DFT results

Calculations on TlMgSbO4·6H2O (Pmn21) with r2SCAN+rVV10 yield an enthalpy of formation of -1.26 eV/atom. With r²SCAN, we obtain for CrB-type YCo (Cmcm) an enthalpy of formation of -0.10 eV/atom. With r²SCAN, we obtain for La2Ni2Zn (Immm) an enthalpy of formation of -0.32 eV/atom. With r²SCAN, we obtain for GaCa₃N₃ (P6₃/m, #176) an enthalpy of formation of -0.96 eV/atom. With r²SCAN, we obtain for ZrCeSb (I4/mmm, #139) an enthalpy of formation of -0.89 eV/atom. Calculations on Nb3N2 (R-3c) with HSE yield an enthalpy of formation of -1.12 eV/atom. Calculations on CrB-type AlZr with optB86b-vdW yield an enthalpy of formation of -0.47 eV/atom. When it is measured, the formation enthalpy is -106 kJ/mol (Knudsen effusion). Calculations on AuNaGe (Imm2, #44) with r²SCAN yield an enthalpy of formation of -0.34 eV/atom. Calculations on Pd₄Rh (I4/m, #87) with r²SCAN yield an enthalpy of formation of 0.04 eV/atom. With r²SCAN, we obtain for Ca2Pt2Ag (Immm) an enthalpy of formation of -0.82 eV/atom. With r2SCAN+U+rVV10, we obtain for CuTl₂AsO₄ (P2₁, #4) an enthalpy of formation of -1.13 eV/atom. With r²SCAN, we obtain for CaSr₂O₃ (Fddd, #70) an enthalpy of formation of -3.03 eV/atom. Calculations on Y12Ni6Pb (Im-3) with r²SCAN yield an enthalpy of formation of -0.37 eV/atom. Calculations on InGeSe3 (R-3) with r2SCAN+rVV10 yield an enthalpy of formation of -0.52 eV/atom. With HSE, we obtain for SnPN₃ (P2₁, #4) an enthalpy of formation of -0.04 eV/atom. With r2SCAN+U, we obtain for Mn5VO8 (P-1) an enthalpy of formation of -2.16 eV/atom. With r²SCAN, we obtain for AlAg₃ (Fm3̄m, #225) an enthalpy of formation of -0.01 eV/atom. With r2SCANh, we obtain for Ga₂SrO₄ (P6₃, #173) an enthalpy of formation of -2.46 eV/atom. Calculations on Mn8Sn5 (Pnma) with r²SCAN yield an enthalpy of formation of -0.06 eV/atom. With r2SCAN+rVV10, we obtain for CsAuP (Cmce) an enthalpy of formation of -0.59 eV/atom. Calculations on Ag₃AsSe₄ (Pmn2₁, #31) with r2SCAN+rVV10 yield an enthalpy of formation of -0.09 eV/atom. With r²SCAN, we obtain for Cu₅Ge (R32, #155) an enthalpy of formation of 0.01 eV/atom. With r²SCAN, we obtain for ScOsGe (P-62m) an enthalpy of formation of -0.69 eV/atom. Calculations on Au₄Pd₂Pr (I4/mmm, #139) with r²SCAN yield an enthalpy of formation of -0.53 eV/atom.